First-principles data

[PBE+D3(BJ)] 1T-SnSe2 (space group P-3m1, trigonal): E_f = -0.36 eV atom⁻¹; vs measured: formation enthalpy = -120 kJ/mol (298 K, thermochemical tables)
[GGA-PBE] TaV (space group Cmmm): E_f = 0.09 eV atom⁻¹
[SevenNet-l3i5 (machine-learned potential)] Pb3Sn2Si3 (space group Pm, monoclinic): E_f = 0.34 eV atom⁻¹
[GGA-PBE] Ba3GeO5 (space group I4/mcm) (remark: doubtful: it includes the strain energy of another functional's geometry): E_f = -2.46 eV atom⁻¹
[MACE-MPA-0 (machine-learned potential)] MoNbN2 (space group P63/mmc, hexagonal): E_f = -0.70 eV atom⁻¹
[GGA-PBE] ZnHg4Te5 (space group Imm2, orthorhombic) (remark: doubtful: it includes the strain energy of another functional's geometry): E_f = -0.17 eV atom⁻¹
[GGA-PBE] NaBaSrO6Cl (space group F-43m): E_f = -1.21 eV atom⁻¹
[PET-OMat-S (machine-learned potential)] Mg6Sb3As (space group R-3m): E_f = -0.29 eV atom⁻¹
[GGA-PBEsol] alpha-Li3N: E_f = -0.43 eV atom⁻¹; vs measured: formation enthalpy = -0.428 eV/atom (298 K)
[MACE-MPA-0 (machine-learned potential)] Sb3Al2GaP2As4 (space group Cm): E_f = -0.11 eV atom⁻¹
[PET-OMAD-S (machine-learned potential)] SnPbSe3 (space group R3m, rhombohedral) (remark: doubtful: it includes the strain energy of another functional's geometry): E_f = -0.36 eV atom⁻¹
[GGA-PBE] GaIn2SbAs2 (space group P3m1, trigonal): E_f = -0.23 eV atom⁻¹
[PET-OMat-S (machine-learned potential)] PdPt5Ge3 (space group Amm2): E_f = -0.38 eV atom⁻¹
[PET-MAD-S 1.6+D3(BJ) (machine-learned potential)] Zn2GeSiN4 (space group Pc, monoclinic): E_f = -0.73 eV atom⁻¹
[SCAN] rutile-type SiO2 (remark: doubtful: it includes the strain energy of another functional's geometry): E_f = -2.96 eV atom⁻¹; vs measured: formation enthalpy = -874.4 kJ/mol, or -3.0207 eV/atom (stishovite, 298 K)
[rev-vdW-DF2] MoReS4 (space group Pmmn): E_f = -0.80 eV atom⁻¹
[GGA-PBE] Al3SrLiP4 (space group P-43m, cubic) (remark: doubtful: it includes the strain energy of another functional's geometry): E_f = -0.57 eV atom⁻¹
[r2SCAN+D3(BJ)-ATM] CdK4AsP (space group R3m, rhombohedral): E_f = -0.51 eV atom⁻¹
[PET-OMat-S (machine-learned potential)] Al3Ni2Co (space group P21/m, monoclinic): E_f = -0.63 eV atom⁻¹
[revPBE] Ta2LiNaO6 (space group R3, rhombohedral) (remark: doubtful: it includes the strain energy of another functional's geometry): E_f = -2.59 eV atom⁻¹
[GGA-PBEsol] GaFeMnAs (space group P21, monoclinic): E_f = -0.18 eV atom⁻¹
[r2SCAN meta-GGA] Zn4Te3Se (space group Amm2, orthorhombic) (remark: doubtful: it includes the strain energy of another functional's geometry): E_f = -0.62 eV atom⁻¹
[DFT-LDA] Ga2PN (space group C2/m, monoclinic) (remark: doubtful: it includes the strain energy of another functional's geometry): E_f = -0.26 eV atom⁻¹
[PET-OMat-S (machine-learned potential)] Cd4Se2STe (space group Amm2): E_f = -0.57 eV atom⁻¹
[DFT-LDA] Pd3AgCo10 (space group Pm, monoclinic) (remark: doubtful: it includes the strain energy of another functional's geometry): E_f = 0.23 eV atom⁻¹
[r2SCAN+rVV10] MoWS2Se2 (space group Pm, monoclinic) (remark: doubtful: it includes the strain energy of another functional's geometry): E_f = -0.85 eV atom⁻¹
[SevenNet-0 (machine-learned potential)] Ti2SrBaO6 (space group Pmm2, orthorhombic): E_f = -3.16 eV atom⁻¹
[GGA-PBE] SnGe4STe4 (space group R3m, rhombohedral): E_f = -0.15 eV atom⁻¹
[PBE+D3(BJ)] As2Sb2SeTe5 (space group Pm, monoclinic), 2D sheet, 1 layer: E_f = 0.02 eV atom⁻¹
[DFT-LDA] SnZrTiKO6 (space group Cm, monoclinic) (remark: doubtful: it includes the strain energy of another functional's geometry): E_f = -2.58 eV atom⁻¹
[GGA-PBE] PdPTe (space group Cm, monoclinic) (remark: doubtful: it includes the strain energy of another functional's geometry): E_f = -0.09 eV atom⁻¹
[PET-OMAD-S (machine-learned potential)] NbSSe (space group P63mc, hexagonal), 2D sheet, 1 layer (remark: doubtful: it includes the strain energy of another functional's geometry): E_f = -0.99 eV atom⁻¹